With r²SCAN+D3(BJ), we obtain for orthorhombic ScAsS3 (space group #62) a cell length a of 9.519 angstrom, a unit-cell edge length b of 3.610 angstrom and a c-axis lattice parameter of 12.83 angstrom.

Calculations on tetragonal Zr3SnO8 (space group #121) with HSE06 yield a calculated E_gap of 5.61 eV.

With r²SCAN+D3(BJ), we obtain for the V_Cu^0 defect (site 2 of 2) in orthorhombic Cu3Si (space group #59) (32-atom cell) a mean density of states in a window of roughly ±0.4 eV centred on E_F of 0.270 states/eV per atom.

Calculations on monoclinic ordered InTe0.25S0.75 (space group #6) with DD-RSH-CAM yield a calculated width of the largest electronic gap close to E_F of 1.843 eV and a calculated energy separation between the highest filled and lowest empty states of 1.843 eV.

Calculations on a neutral F vacancy (next to 6 F and 3 Y) in YF3 (space group P-3c1) (24-atom cell, F-rich) with SevenNet-l3i5 (machine-learned potential) yield a formation energy E_f of 5.87 eV.

Calculations on the V_Cr^0 defect in trigonal CrTiHfN3 (space group #156) (24-atom cell, from the pure elements) with HSE06 (remark: not the ground state; doubtful: it includes the strain energy of another functional's geometry) yield a formation energy E_f of 1.17 eV.

With HSE06, we obtain for the V_Ga^0 defect (next to 3 P and 1 Sb) in triclinic In4Ga2P3Sb3 (space group #1) (36-atom cell, from the pure elements) (remark: doubtful: it includes the strain energy of another functional's geometry) a formation energy E_f of 2.42 eV.

With HSE12, we obtain for orthorhombic HfRhZn2 (space group #35) a calculated E_gap of 0.00 eV.

With PET-OMat-S (machine-learned potential), we obtain for the V_In^0 defect (site 2 of 4) in orthorhombic ordered InP0.625As0.25Sb0.125 (space group #38) (32-atom cell, from the pure elements) a formation energy E_f of 2.10 eV.

With r²SCAN+SOC, we obtain for the (100) surface of GaB2P3 (space group Imm2) (8.4 Å film) (remark: doubtful: it includes the strain energy of another functional's geometry) a γ_surf of 1.21 J m⁻².

With r2SCAN, we obtain for the (0001) face of rhombohedral Sc3S2 (space group #167) (8.8 Å film) a γ_surf of 1.30 J m⁻².

Calculations on cubic Ba4As2Se (space group #227) with PBEsol+D3(BJ) yield a calculated E_gap of 1.09 eV.

With r²SCAN+SOC, we obtain for Sn substituting for Al in LaAg3Al (space group I4mm) (1 in 5) a substitutional energy of -0.46 eV.

Calculations on Zn substituting for Al in FeCoAl2 (space group P4/mmm) (1 in 16) with PBEsol yield a cell length a of 2.830 angstrom, a c-axis lattice parameter of 5.684 angstrom, an average distance from the dopant site to its 8 nearest neighbors of 2.446 angstrom and a change in average atomic volume of 0.128 %.

Calculations on SeS (space group P1) with rVV10 yield a cell length a of 4.161 angstrom, a unit-cell edge length b of 4.253 angstrom and a c-axis lattice parameter of 9.693 angstrom.

With PBEsol, we obtain for the (001) face of monoclinic Ba4PtP (space group #15) (6.3 Å film) a mean density of states in a window of roughly ±0.2 eV centred on E_F of 0.894 states/eV per atom.

With PET-OMat-S (machine-learned potential), we obtain for rhombohedral Ca2Mg3Pd (space group #166) an elastic constant C44 of 21.04 GPa and a Poisson's ratio from the Hill-averaged bulk and shear moduli of 0.289.

Calculations on the (100) surface of RhAsS (space group Pmn21) (9.1 Å film) with LDA (remark: doubtful: it includes the strain energy of another functional's geometry) yield a γ_surf of 1.70 J m⁻².

With r2SCAN, we obtain for a neutral Ir vacancy in HfIrRhSn (space group I-4m2) (32-atom cell) a mean outward NN displacement Δr around the defect of -0.026 angstrom and a largest atomic shift in the host crystal of 0.140 angstrom.

With HSE06, we obtain for the V_Se^0 defect (site 1 of 2) in orthorhombic ordered Mg0.5Cd0.5Se (space group #26) (32-atom cell, from the pure elements) (remark: doubtful: it includes the strain energy of another functional's geometry) a formation energy E_f of 3.35 eV.

With HISS, we obtain for the (010) face of monoclinic La3FeAu (space group #12) (3.8 Å film) a mean density of states in a window of roughly ±0.2 eV centred on E_F of 0.473 states/eV per atom, a near-E_F spin polarization of -4.07 % and a maximum atom-resolved spin moment of 1.550 Bohr magnetons.

Calculations on the (10-11) surface of Li2CaAg2P2 (space group R-3m) (7.3 Å film) with MS-B86bl yield an electron affinity χ of 2.77 eV.

With PBEsol, we obtain for tetragonal Ni6AuCu2Sn3 (space group #139) a mean density of states in a window of roughly ±0.4 eV centred on E_F of 0.564 states/eV per atom.

With r²SCANh, we obtain for the Pd_Y defect in zircon-type YVO4 (1 in 8) a calculated width of the largest electronic gap close to E_F of 2.249 eV, a calculated energy separation between the highest filled and lowest empty states of 2.249 eV, a total spin moment per cell of 1 Bohr magnetons and a maximum atom-resolved spin moment of 0.615 Bohr magnetons. Measurements on undoped YVO4 (zircon, I41/amd) find a band gap of 3.8 eV (single crystal, optical absorption and reflectance).

Calculations on the In_Al defect in trigonal CrAlF6 (space group #163) (1 in 6) with HSE06 yield a calculated width of the largest electronic gap close to E_F of 5.529 eV, a calculated energy separation between the highest filled and lowest empty states of 5.529 eV, a total spin moment per cell of 18 Bohr magnetons and a maximum atom-resolved spin moment of 2.563 Bohr magnetons.

With PBEsol, we obtain for rhombohedral TiTa5Ge3 (space group #146) a formation enthalpy of 0.01 eV atom⁻¹.

Calculations on the Hf_Nb defect in orthorhombic La3NbO7 (space group #20) (1 in 4) with r2SCAN yield a substitutional energy of 0.46 eV.

Calculations on the Bi_Ta defect in B-Ta2O5 (1 in 8) with revPBE0 yield a calculated width of the largest electronic gap close to E_F of 4.059 eV and a calculated energy separation between the highest filled and lowest empty states of 4.059 eV. In the lab, undoped Ta2O5 (phase not stated) shows a band gap of 3.9 eV.

Calculations on the Y_Ti defect in B11 TiAu (space group #129) (1 in 16) with r2SCAN yield a substitutional energy of 0.57 eV.

With HSE06, we obtain for Ti4NiPt3Ge4 (space group P-43m) a formation enthalpy of -0.96 eV atom⁻¹.

With HSE06, we obtain for the V_Cr^0 defect in hexagonal Mo4Cr3 (space group #191) (28-atom cell, Cr-rich) (remark: doubtful: it includes the strain energy of another functional's geometry) a formation energy E_f of 1.69 eV.

Calculations on the Pt_Pd defect (site 1 of 3) in orthorhombic Pd4NiCuSn2 (space group #47) (6.25% Pt) with PBEsol yield a mean density of states in a window of roughly ±0.4 eV centred on E_F of 0.385 states/eV per atom.